Simulation summary

| Formula | Space group | System | Method | Remark | Result | experiment |
|---|---|---|---|---|---|---|
| Y6In2N(111) surface | Fm-3m | 16.6 Å film | DFT-HSE06 | - | work function Φ 3.6 eV | - |
| HfTaAl4 | F-43m | neutral Hf vacancy, 48-atom cell, from the pure elements | DFT (LDA) | doubtful: it includes the strain energy of another functional's geometry | formation energy E_f 2.9 eV | - |
| Ti3WIr2 | P4/mmm | - | DFT-PBEsol | - | bulk modulus 231 GPa | - |
| HfIrSn | - | thin film exposing the (110) face, about 9 Å thick, with Co for the outermost Ir | BEEF-vdW | - | calculated bandgap energy 0.0 eV | - |
| full-Heusler Co2MnGa | - | Fe(Co) center, 1 in 16 | DFT (LDA) | doubtful: it includes the strain energy of another functional's geometry | substitution energy 0.8 eV | - |
| AgCuIn2Te4(100) surface | I-42m | 12.6 Å film | DFT-HSE06 | - | calculated lowest direct band-gap energy E_dir 0.946 eV | - |
| SnSb2Te4 | R-3m | As substituting for Sn, 1 in 4 | r2SCAN+rVV10 | - | substitution energy 1.5 eV | - |
| InGaAsSb(110) surface | P4mm | 8.1 Å film | r2SCAN+SOC | - | near-Fermi-level density of states (DOS, window half-width ≈ 0.2 eV) 0.156 states/eV per atom | - |
| TaNb2Co9 | - | thin film exposing the (0001) face, about 12 Å thick (on the ordered crystal's own axes) | optB86b-vdW | - | work function Φ 5.0 eV | - |
| Fe2Ir3RhPt3 | Cm | - | DFT-PBEsol | not the ground state | volume 14 Å³ per atom | - |
| Si2C | I-4m2 | (100) surface, 4.9 Å film | DFT-HSE06 | doubtful | work function Φ 5.3 eV | - |
| GaAl3PSb3(11-20) surface | R3m | 6.4 Å film | DFT-r2SCAN | - | E_surf 0.6 J/m² | - |
| TiMnFeAl(110) surface | F-43m | 8.2 Å film | GAM | doubtful | calculated bandgap energy 0.0 eV | - |
| In3AsS3(010) surface | Cm | 10.1 Å film | r2SCAN+rVV10 | - | calculated lowest direct band-gap energy E_dir 1.499 eV | - |
| BaSr2Sc2O6 | I4/mmm | - | SCAN+rVV10 | - | directionally averaged hole effective mass (harmonic mean) 1.356 m_0 | - |
| CsCl-type PdAl | - | Ga(Al) center, 1 in 16 | mBEEF | - | near-Fermi-level density of states (DOS, window half-width ≈ 0.4 eV) 0.321 states/eV per atom | - |
| Au2Ag7(10-10) surface | P-62m | 6.9 Å film | DFT-r2SCAN | doubtful | near-Fermi-level density of states (DOS, window half-width ≈ 0.2 eV) 0.241 states/eV per atom | - |
| AgCu2BiF8 | I422 | - | SCAN+rVV10 | - | maximum local spin moment 0.768 μB | - |
| Cs2GeF2Br3Cl | Fmm2 | - | DFT-PBEsol | - | effective mass of electrons 0.63 m_0 | - |
| LaAu3Ge(010) surface | Cm | 9.7 Å film | DFT-r2SCAN | - | work function Φ 4.0 eV | - |
| Hf5Sn3 | P63/mcm | - | BEEF-vdW | - | near-Fermi-level density of states (DOS, window half-width ≈ 0.4 eV) 0.647 states/eV per atom | - |
| Sc8PTe3S3 | R-3m | neutral N(i) center, 30-atom cell | DFT-PBEsol | - | near-Fermi-level density of states (DOS, window half-width ≈ 0.4 eV) 0.530 states/eV per atom | - |
| Sc2PdAu | P4/mmm | neutral Sc(Au) center, 32-atom cell, from the pure elements | DFT-HSE06 | doubtful: it includes the strain energy of another functional's geometry | formation energy E_f 2.0 eV | - |
| Ga2Se2Te | I41md | Ge(Ga) center, 1 in 16 | DFT-PBEsol | doubtful | total spin magnetic moment of the cell 0.500 μB; maximum local spin moment 0.091 μB | - |
| K3MoO3F3 | R3 | - | r2SCAN+rVV10 | - | heat of formation -2.7 eV/atom | - |
| AgNCO | Cmcm | Fe(Ag) center, 1 in 8 | DD-RSH-CAM | doubtful | calculated width of the largest electronic gap close to EF 1.544 eV | undoped AgNCO (Cmcm): optical gap 4.0 eV (optical) |
| Mg2Sc2Ir4B | I4/mmm | C(B) center, 1 in 4 | DFT-r2SCAN | - | substitution energy 1.5 eV | - |
| Al5As2P2Sb | Imm2 | - | DFT-r2SCAN | - | directionally averaged hole effective mass (harmonic mean) 0.352 m_0; GH 44.71 GPa; E_Hill 112.3 GPa; Al5As4Sb–Al5P4Sb mixing energy (Imm2 endmembers as reference) 2.961 meV atom⁻¹; Poisson's ratio (Hill) 0.255; Vickers hardness predicted by an empirical model 6.751 GPa | - |
| In2Au2Sn3 | I4mm | - | optB88-vdW | - | near-Fermi-level density of states (DOS, window half-width ≈ 0.4 eV) 0.411 states/eV per atom | - |
| TbIr2Si2 | P4/nmm | (100) surface, 6.1 Å film | DFT-PBEsol | - | near-Fermi-level density of states (DOS, window half-width ≈ 0.2 eV) 1.774 states/eV per atom; spin polarization near the Fermi level -70.46 %; maximum local spin moment 5.866 μB | - |
| D022 NbAl3 | - | neutral Al(Nb) center, 36-atom cell | DFT-HSE06 | - | near-Fermi-level density of states (DOS, window half-width ≈ 0.4 eV) 0.185 states/eV per atom | - |
| LuSi2NbO8 | I-4 | neutral V(Lu) center, 60-atom cell, from the pure elements | DFT (LDA) | doubtful: it includes the strain energy of another functional's geometry | formation energy E_f 15.7 eV | - |